DFT results

Cu2Al3 (I4/mmm) by LDA -> DOS within ~0.2 eV of E_F 0.335 states/eV per atom
CdI2-type YbI2 (P-3m1) by HSE06+D3 -> length of lattice vector a 4.483 Å, unit cell dimension c 7.109 Å, density 5.728 g/cm^3, nearest-neighbor distance averaged over all atoms 3.118 Å [lab value: a = 4.503, c = 6.972 Å, density 5.8 g/cm³ (hexagonal)]
C6H4ClNO (P21, no. 4) by LDA (remark: doubtful) -> conduction-band effective mass 3.26 m₀
Ba2GaNbO6 (P4/mmm, no. 123), -2.4% [100] uniaxial strain by r2SCAN+D3(BJ)-ATM -> V/N 13.1 Å³/atom
Ti5Rh3 (Im-3m) by HSE06 -> V/N 14.8 Å³/atom
Hf3As4 (C2/m) by SOGGA11 -> V/N 23.0 Å³/atom
LiBa2CuAs2 (P-6m2, no. 187), in the LiBa2CuP2 lattice by PBEsol (remark: doubtful: the gap is so narrow that the bands may be crossed or inverted) -> calculated minimum direct band gap 0.362 eV
orthorhombic CsPbBr3 (Pnma), -1% biaxial strain in the (010) plane by r2SCAN+rVV10 -> directionally averaged hole effective mass (harmonic mean) 1.488 m₀ [lab value: unstrained CsPbBr3 (Pnma): hole mass 0.24 m_e (single crystal, angle-resolved photoelectron spectroscopy)]